Computed values

PET-OMAD-S (machine-learned potential) run on NaIn₂SbTe₂ [I4̄m2] finished: ΔHf = -0.36 eV/atom
WC run on Nb4C2SiSn [P-6m2] (remark: doubtful: it includes the strain energy of another functional's geometry) finished: ΔHf = -0.59 eV/atom
SevenNet-l3i5 (machine-learned potential) run on RbBiSe₂ [R3̄m] finished: ΔHf = -0.79 eV/atom
DFT (r2SCAN) run on Cs2KRhH6 [Fm-3m] finished: ΔHf = -0.39 eV/atom
hybrid DFT (HSE06) run on ZrV3C4 [Pmmm] finished: ΔHf = -0.53 eV/atom
DFT (PBEsol) run on Ba2CdO3 [C2/c] finished: ΔHf = -2.11 eV/atom
DFT (r2SCAN) run on Mn2RuC6As6 [P-31m] finished: ΔHf = 1.14 eV/atom
DFT (PBEsol) run on In₅Sb₃As₂ [C2] finished: ΔHf = -0.11 eV/atom
optB86b-vdW run on TiPd₃Au₂ [Cmmm] (remark: doubtful: it includes the strain energy of another functional's geometry) finished: ΔHf = -0.45 eV/atom
RPA@r2SCAN run on CaMgSe2 [R3m] finished: ΔHf = -1.80 eV/atom
SevenNet-l3i5 (machine-learned potential) run on KRbCdFCl₃ [Imm2] finished: ΔHf = -1.88 eV/atom
hybrid DFT (HSE06) run on CaTiNbIr2 [I-4m2] (remark: doubtful: it includes the strain energy of another functional's geometry) finished: ΔHf = -0.68 eV/atom
SG4 run on Cu₂HgSnSeTe₃ [Cm] finished: ΔHf = -0.13 eV/atom
OFR2 run on IrAl [P4/mmm] finished: ΔHf = -0.96 eV/atom [measured: IrAl (Pm-3m): formation enthalpy -185 kJ/mol (give or take 0.018, by direct synthesis calorimetry)]
DFT (r2SCAN) run on Mn₃GaN (manganese gallium nitride) [Pm3̄m] finished: ΔHf = -0.36 eV/atom
optPBE-vdW run on TaMo₅ [Cmmm] finished: ΔHf = -0.09 eV/atom
PBEsol+D3(BJ) run on CsSbI₆ [R3̄m] finished: ΔHf = -0.93 eV/atom
DFT (PBEsol) run on Na₂YAgI₅Br [P1] finished: ΔHf = -1.32 eV/atom
r2SCAN+rVV10 run on AlSnSe₃ [P3̄1m] (remark: doubtful: it includes the strain energy of another functional's geometry) finished: ΔHf = -0.57 eV/atom
DFT (PBEsol) run on CuAu-ordered Ga₂AsSb finished: ΔHf = -0.19 eV/atom
DFT (r2SCAN) run on AgAuCuNbTe₄ [P222] finished: ΔHf = -0.33 eV/atom
hybrid DFT (HSE06) run on TaNb₂Co₂Mo [Cmmm] finished: ΔHf = 0.22 eV/atom
r2SCAN-L run on CdPb₂HgSTe₃ [Pm] finished: ΔHf = -0.36 eV/atom
MACE-MPA-0 (machine-learned potential) run on TiCoSi [P6̄2m] finished: ΔHf = -0.80 eV/atom